Simulation summary

Q: What does HLE17 give for Ag₂CdS₂Se₂Sn [Fmm2]?
A: The calculated Eg is 0.71 eV.

Task: estimate the r2SCAN result for RuCu4 [I4/mmm].
Answer: ρab (phonon-limited, 300 K) 10.79 uOhm cm, c-axis resistivity due to electron-phonon scattering at 300 K 29.04 uOhm cm, electron-phonon coupling strength λ 0.811 and electron mean free path at 300 K 8.497 nm

Task: estimate the HSE06 result for Ge₂IrRhSr [I4̄m2].
Answer: V/N 18.9 Å³/atom

Task: estimate the PBEsol result for BaMgGaSn2 [I-4m2].
Answer: incompressibility 41 GPa

Task: estimate the r2SCAN result for N₂NbV [Imm2].
Answer: V/N 9.8 Å³/atom

Q: What does rev-vdW-DF2 give for Bi₄Br₂ClIS₄ [Fmm2] (remark: doubtful: the cell and its end members may not have kept one structure)?
A: The ΔH_mix relative to Bi₂S₂BrI (Pmm2) and Bi₂S₂BrCl (Pmm2) is 7.172 meV/atom.

Experimentally, unstrained LaFeGe3 (I4mm) has a = 4.368 Å (single crystal, 300 K, single-crystal X-ray diffraction).
Task: estimate the r2SCAN result for LaFeGe3 [I4mm] (-1.5% biaxial strain in the (001) plane).
Answer: lattice constant a 4.275 Å, unit cell dimension c 10.08 Å, calculated density 7.441 g/cm³, average distance from each atom to its closest neighbor 2.452 Å, d_min(La–first shell) 3.079 Å and distance from lanthanum to the furthest atom in its first coordination sphere 3.457 Å

Q: What does AM05 give for Na2SnF6 [P-31m]?
A: The average electronic part of the relative permittivity is 1.983, the static refractive index n(0) averaged over directions is 1.408 and the signed birefringence (nε − nω) is 0.003.

Q: What does PBEsol give for AgAl₅ [P1] (on the lattice of MgAl5) (remark: doubtful)?
A: The DOS within ~0.2 eV of EF is 0.416 states/eV per atom.

Q: What does r2SCAN give for BrI₃K₂Sn [Immm]?
A: The calculated density is 3.424 g/cm³, the average distance from each atom to its closest neighbor is 3.146 Å, the lattice constant a is 5.748 Å, the b lattice parameter is 6.114 Å, the unit cell dimension c is 18.15 Å and the mean distance between the potassium site and the 9 closest atoms is 3.988 Å.

Q: What does AM05 give for CuIr₄Pd₅ [P2/m] (remark: doubtful: it includes the strain energy of another functional's geometry)?
A: The ΔH_mix relative to Ir₂Pd₃ (R3̄m) and Ir₂Cu₃ (R3̄m) is -19.62 meV/atom.

Q: What does r2SCAN give for AlGaInP₃ [Cm]?
A: The lowest optical-branch frequency at the BZ center (negative for an imaginary mode) is 85.57 cm-1, the directionally averaged lattice thermal conductivity κL at 300 K is 33.32 W/(m·K) and the direction-averaged lattice contribution to the thermal conductivity at 300 K with every element isotopically pure is 33.62 W/(m·K).

Q: What does PBEsol give for F₆NiZr [Fm3̄m] (+0.75% biaxial strain in the (001) plane) (remark: without LO-TO splitting)?
A: The highest Γ-point phonon frequency is 646 cm-1.

Task: estimate the PBEsol result for BiInLu₂O₆ [R3].
Answer: incompressibility 146 GPa

Q: What does r2SCAN give for BiCu₃Te₄ [C2/m] (remark: without LO-TO splitting)?
A: The highest Γ-point phonon frequency is 209 cm-1.

Q: What does r2SCAN give for Al₆P₅Sb [P3m1]?
A: The lowest optical-branch frequency at the BZ center (negative for an imaginary mode) is 47.43 cm-1, the directionally averaged lattice thermal conductivity κL at 300 K is 38.42 W/(m·K), the κph(300 K) perpendicular to the c axis is 51.52 W/(m·K) and the direction-averaged lattice contribution to the thermal conductivity at 300 K with every element isotopically pure is 38.64 W/(m·K).